DFT results

At the revPBE+D3 level, β-CdTeO3 (Pnma) shows a mean atomic volume of 15 Å³ per atom. Experimentally, it has a volume of 14.95 Å³/atom (293 K, diffraction).

According to PBE0, argyrodite-type Ag₈SiS₆ (Pna2₁) has an E_f of -0.3 eV atom⁻¹.

At the PBE level, D88 Zr₅Si₃ shows a mean atomic volume of 19 Å³ per atom. Experimentally, it has a volume of 18.71 Å³/atom (diffraction).

At the PBE0 level, CeOs4P12 (Im-3) shows a spin moment per Ce atom of 0.89 μ_B.

At the PBE0 level, cubic Sr(NO₃)₂ (Pa3̄) shows a bulk modulus of 31 GPa. Experimentally, it has a bulk modulus of 33.66 GPa (293 K, from ultrasonic elastic constants).

At the rVV10 level, AgAuTe4 (P2/c) (remark: without LO-TO splitting) shows a highest optical phonon frequency at Γ of 155 cm⁻¹. Measurements on it find a highest zone-centre phonon of 158 cm⁻¹ (300 K, polarized Raman).

According to r2SCAN0, L21 Ni₂MnGa has a net magnetic moment μ of 1.5 Bohr magnetons per atom. As measured, Ni2MnGa (Fm-3m) has a saturation moment per atom of 1 μB (bulk samples).

According to PBE+D3, zinc-blende CuI has a calculated E_gap of 1.2 eV. In experiments on it, the band gap is 2.95 eV.

According to BEEF-vdW, monoclinic CuO (C2/c) has a net magnetic moment μ of 0.0 Bohr magnetons per atom.

At the PBEsol level, rutile ZnF₂ (P4₂/mnm) shows a NAC-corrected ω_max at Γ of 504 cm⁻¹.

According to PBE+U, monoclinic Pb₃BiV₃O₁₂ (Cc) has a mean atomic volume of 17 Å³ per atom.

At the PBEsol level, L12 ScRh₃ shows a lattice constant a of 3.872 Å. In the lab, ScRh3 (Pm-3m) shows a = 3.909 Å (diffraction).

According to HSEsol, RhSb3 (Im-3) has a lattice constant a of 9.179 Å. When it is measured, a = 9.232 Å (skutterudite, 298 K).

At the OFR2 level, NbFeSb (F-43m) shows a spin moment per Nb atom of 0.00 μ_B and a spin moment per Fe atom of 0.00 μ_B.

At the SCAN level, δ′-LiAl₃ shows an aggregate shear modulus of 48.5 GPa, an E_iso of 118 GPa, an isotropic transverse contraction ratio of 0.221, an elastic stiffness coefficient c11 of 149 GPa, an elastic stiffness coefficient c12 of 31.5 GPa and an elastic stiffness coefficient c13 of 31.5 GPa.

At the vdW-DF-cx level, Ruddlesden-Popper Ba₂ZrS₄ shows a mean atomic volume of 27 Å³ per atom.

At the PBE level, monoclinic Al₂Mo₃O₁₂ (P2₁/c) shows an E_f of -2.3 eV atom⁻¹.

At the PBE+D3 level, berndtite (SnS₂) (P3̄m1) shows a bulk modulus of 35 GPa. In the lab, SnS2 (P-3m1) shows a bulk modulus of 27.9 GPa.

At the r2SCAN+D3 level, phenacite (Be₂SiO₄) shows a lattice constant a of 12.430 Å and a cell length c of 8.219 Å. Experimentally, Be2SiO4 (R-3) has a = 12.45, c = 8.23 Å (phenakite).

According to HSE06+D3, half-Heusler TiPtSn has a lattice constant a of 6.084 Å. In the lab, it shows a = 6.16 Å (diffraction).

At the r2SCAN0 level, A-La₂O₃ shows a calculated direct band gap of 6.39 eV. Measurements on La2O3 (C-form, Ia-3) find an optical gap of 5.6 eV (film, onset of strong absorption, UV absorption edge).

According to BEEF-vdW, CsCl-type CsI has a vL of 2.00 km/s, a transverse sound velocity of 1.16 km/s and a θD of 101 K. As measured, it has a longitudinal speed of sound of 2.225 km/s (CsCl type, 286 K, Hill average from single-crystal constants, ultrasonic pulse), a transverse speed of sound of 1.276 km/s (CsCl type, 286 K, Hill average from single-crystal constants, ultrasonic pulse) and a Debye temperature of 126.2 K (CsCl structure, 0 K, from elastic constants, low-temperature limit).

At the CAM-B3LYP level, tetragonal PbWO₄ (geometry: r2SCAN) shows a calculated direct band gap of 7.46 eV. Experiment gives it a band gap of 3.9 eV (scheelite).

At the r²SCAN level, cubic NaClO₃ shows a mean atomic volume of 14 Å³ per atom. When NaClO3 (P213) is measured, the volume is 14.12 Å³/atom (diffraction).